First-principles data

K2NiF4-type Ba2RuO4 [No. 139] | DFT (r2SCAN) | calculated band gap 0.00 eV
Hf5Ni3 [P4/mmm] | hybrid DFT (HSE06) | calculated band gap 0.00 eV
Ba2InO3Br [No. 129], (001) in-plane biaxial strain of +1% | hybrid DFT (HSE06) | calculated band gap 3.22 eV
Sn2OFBr [No. 67], [010]–[001] shear strain: +5.4% | DSH | calculated band gap 2.95 eV
YSc3O8 [No. 8] | hybrid DFT (HSE06) (remark: doubtful: two programs disagree under PBEsol) | calculated band gap 5.29 eV
Sc2ZnSnN4 [Pm] | HSEsol | calculated band gap 1.94 eV
ordered In0.5Ga0.5Se [No. 166] | MS2 | calculated band gap 0.00 eV
ordered Cd0.75Zn0.25O [No. 6], [001]–[010] shear strain: +3.6% | hybrid DFT (HSE06) | calculated band gap 1.07 eV [lab value: unstrained Cd0.75Zn0.25O (alloy, Fm-3m): optical gap 2.8 eV]
CuPt3 [No. 123] | hybrid DFT (HSE06) | calculated band gap 0.00 eV
RhAl3 [No. 221] | SCAN | calculated band gap 0.00 eV
half-Heusler ZrCoBi, -1% strain applied along the [110] axis | DFT (r2SCAN) | calculated band gap 1.13 eV
PdSnTe2 [No. 166] | DFT-PBEsol | calculated band gap 0.00 eV
Ti3Co2Ir3 [No. 189], -2.4% strain applied along the [0001] axis | HISS | calculated band gap 0.00 eV
Nb3AlC [No. 221] | hybrid DFT (HSE06) | calculated band gap 0.00 eV
HfSSe [No. 156], (0001) in-plane biaxial strain of -1.6% | HSE06+D3(BJ) | calculated band gap 0.53 eV
GeSi5 [Imm2], -1.5% uniaxial strain along [010] | SOGGA11-X | calculated band gap 2.56 eV